Compound  Symmetry  System  Theory  Remark  Result  measured
Al₆PAs₅  P4̄m2  under 2 GPa  PET-OMat-S (machine-learned potential)  -  mean lattice thermal conductivity at 300 K 46.70 W/(m K); lattice thermal conductivity across the c axis at 300 K 51.17 W/(m K); lattice thermal conductivity along the c axis at 300 K 37.75 W/(m K); mean lattice thermal conductivity at 300 K with a single isotope of each element 46.70 W/(m K)  -
Al₂PAs  Pmc2₁  -  PET-OMAD-S (machine-learned potential)  -  mean lattice thermal conductivity at 300 K 36.33 W/(m K); mean lattice thermal conductivity at 300 K with a single isotope of each element 36.33 W/(m K)  -
Ga₂Al₂AsSb₃  P3m1  -  DFT (r2SCAN)  doubtful  mean lattice thermal conductivity at 300 K 23.11 W/(m K); lattice thermal conductivity along the c axis at 300 K 21.16 W/(m K); mean lattice thermal conductivity at 300 K with a single isotope of each element 23.57 W/(m K)  -
ZnTe  F4̄3m  -  DFT (r2SCAN)  -  mean lattice thermal conductivity at 300 K 20.39 W/(m K); mean lattice thermal conductivity at 300 K with a single isotope of each element 21.37 W/(m K)  thermal conductivity = 0.18 W/(cm K), or 18 W/(m K) (300 K, lattice part)
zinc-blende InSb  F-43m  -  DFT (r2SCAN)  -  mean lattice thermal conductivity at 300 K 16.18 W/(m K); mean lattice thermal conductivity at 300 K with a single isotope of each element 16.29 W/(m K)  thermal conductivity = 16 W/(m K) (sphalerite, 300 K)
CaGa2O4  Fd-3m  -  DFT (r2SCAN)  -  mean lattice thermal conductivity at 300 K 7.004 W/(m K); mean lattice thermal conductivity at 300 K with a single isotope of each element 7.026 W/(m K)  -
half-Heusler ScPdBi  -  -  PET-OMat-S (machine-learned potential)  -  mean lattice thermal conductivity at 300 K 8.224 W/(m K); mean lattice thermal conductivity at 300 K with a single isotope of each element 8.293 W/(m K)  -
Mg₃ZnO₄  Imm2  under 4 GPa  PET-OMat-S (machine-learned potential)  -  mean lattice thermal conductivity at 300 K 24.21 W/(m K); mean lattice thermal conductivity at 300 K with a single isotope of each element 25.14 W/(m K)  -
CaF2  Fm-3m  +2% biaxial strain in the (110) plane  PET-OMat-S (machine-learned potential)  -  mean lattice thermal conductivity at 300 K 4.994 W/(m K); mean lattice thermal conductivity at 300 K with a single isotope of each element 5.005 W/(m K)  unstrained CaF2 (Fm-3m): thermal conductivity = 9.7 W/(m K) (295 K, two-strip method)
GaAlAsSb  Pmm2  under 4.5 GPa  PET-OMat-S (machine-learned potential)  -  mean lattice thermal conductivity at 300 K 27.77 W/(m K); mean lattice thermal conductivity at 300 K with a single isotope of each element 28.24 W/(m K)  -
Mg₄SiGeO₈  F4̄3m  -  PET-MAD-S 1.6 (machine-learned potential)  -  mean lattice thermal conductivity at 300 K 21.49 W/(m K); mean lattice thermal conductivity at 300 K with a single isotope of each element 22.18 W/(m K)  -
Sc₂ZnO₄  R3m  under 12 GPa  PET-OMat-S (machine-learned potential)  -  mean lattice thermal conductivity at 300 K 6.026 W/(m K); lattice thermal conductivity across the c axis at 300 K 7.252 W/(m K); lattice thermal conductivity along the c axis at 300 K 3.574 W/(m K); mean lattice thermal conductivity at 300 K with a single isotope of each element 6.102 W/(m K)  -
4H-ZnS  P6₃mc  +0.8% strain applied along the [0001] axis  PET-OMAD-S (machine-learned potential)  -  mean lattice thermal conductivity at 300 K 36.06 W/(m K); lattice thermal conductivity across the c axis at 300 K 36.99 W/(m K); lattice thermal conductivity along the c axis at 300 K 34.19 W/(m K); mean lattice thermal conductivity at 300 K with a single isotope of each element 40.43 W/(m K)  unstrained ZnS (phase not stated): thermal conductivity = 27 W/(m K) (grade ZnS(m)); unstrained ZnS (wurtzite, P63mc): thermal conductivity = 27 W/(m K) (in the basal plane); unstrained ZnS (zincblende, F-43m): thermal conductivity = 0.264 W/(cm K) (273 K)
AlGaN₂  P3m1  (3+3) SL  PET-OMat-S+D3(BJ) (machine-learned potential)  -  mean lattice thermal conductivity at 300 K 130.2 W/(m K); lattice thermal conductivity across the c axis at 300 K 158.0 W/(m K); lattice thermal conductivity along the c axis at 300 K 74.51 W/(m K); mean lattice thermal conductivity at 300 K with a single isotope of each element 141.4 W/(m K)  -
Ga2AlN3  P3m1  +1.5% uniaxial strain along [0001]  PET-MAD-S 1.6 (machine-learned potential)  -  mean lattice thermal conductivity at 300 K 127.0 W/(m K); lattice thermal conductivity across the c axis at 300 K 141.8 W/(m K); lattice thermal conductivity along the c axis at 300 K 97.34 W/(m K); mean lattice thermal conductivity at 300 K with a single isotope of each element 141.4 W/(m K)  -
MgS  P4₂/mnm  -  PET-OMat-S (machine-learned potential)  -  mean lattice thermal conductivity at 300 K 16.73 W/(m K); lattice thermal conductivity across the c axis at 300 K 15.10 W/(m K); lattice thermal conductivity along the c axis at 300 K 20.00 W/(m K); mean lattice thermal conductivity at 300 K with a single isotope of each element 17.24 W/(m K)  -